| Formula | Symmetry | System | Theory | Remark | Result | measured |
|---|---|---|---|---|---|---|
| TiCu3 | Pmmn | (100) surface, 8.5 Å film | HSE06 | doubtful: it includes the strain energy of another functional's geometry | surface energy 1.83 J/m² | - |
| (100) BaGa2Si2 surface | No. 63 | 8.5 Å thick layer | HSE06 | - | calculated band gap 0.00 eV | - |
| RbCaH2F | No. 123 | substitutional K impurity at the Rb site, site fraction 1/6 | PBEsol | - | substitution energy 0.09 eV | - |
| (010) Mg2PtAg3O6 surface | No. 12 | 13.8 Å thick layer | PBEsol | - | work function 4.81 eV | - |
| MnPdTe2 | No. 160 | - | r2SCAN+rVV10 | - | lattice constant a 4.120 Å; lattice constant c 20.91 Å | - |
| Au5Cu | P4/mmm | (110) surface, 8.1 Å film | r2SCAN | - | surface energy 1.15 J/m² | - |
| CoPtSe4 | - | two-dimensional (2D) nanosheet | PBEsol | - | work function 5.43 eV | - |
| Mg4In3 | No. 176 | - | r2SCAN+SOC | - | density of states within about 0.4 eV of the Fermi level 0.393 states/eV per atom | - |
| cubic hafnium pyrovanadate | No. 205 | substitutional C impurity at the O site (next to 2 V), site fraction 1/28 | r2SCAN+D3(BJ)-ATM | doubtful: differences from other cells or methods may come from unequal k-meshes, smearings or other settings | largest spin moment on one atom 0.991 μB | - |
| Pt3NiSe8 | No. 166 | substitutional Br impurity at the Se site (next to 3 Pt), site fraction 1/32 | HSE06+D3(BJ) | - | density of states within about 0.4 eV of the Fermi level 0.180 states/eV per atom | - |
| AgInS2 | C2/m | - | SevenNet-l3i5 (machine-learned potential) | - | volume 25.0 Å³ per atom | AgInS2 (R-3m): volume = 19.76 Å³/atom (diffraction) |
| Zr2Zn3Al3 | No. 47 | - | SCAN | - | calculated band gap 0.00 eV | - |
| (11-20) hafnium(IV) nitride surface | No. 166 | 8.5 Å thick layer | r2SCAN+D3(BJ) | - | calculated band gap 1.16 eV | bulk Hf3N4 (cubic (c-Hf3N4), I-43d): band gap = 1.8 eV |
| Ca6Pt5Au | No. 71 | neutral vacancy on the Ca sublattice (next to 2 Au, 6 Ca and 6 Pt), pure-element reservoirs, 24-atom supercell | SevenNet-0 (machine-learned potential) | - | formation energy 1.72 eV | - |
| Ta5Al3 | No. 65 | substitutional Si impurity at the Al site (next to 4 Al and 8 Ta), site fraction 1/12 | GAM | - | density of states within about 0.4 eV of the Fermi level 0.533 states/eV per atom | - |
| CdHg2SSe2 | Cmc21 | (100) surface, 12.8 Å film | r2SCAN | - | ionization potential 5.87 eV | - |